Crystal; Symmetry; Theory; Result; experiment
MgZnO2; No. 156; r2SCAN; calculated smallest direct gap 2.113 eV; MgZnO2 (alloy, P63mc): band gap = 4.5 eV (film)
BiIn; No. 123; HSE06; "density of states within about 0.2 eV of the Fermi level 0.457 states/eV per atom; mean Fermi velocity 11.27 10⁵ m/s"; -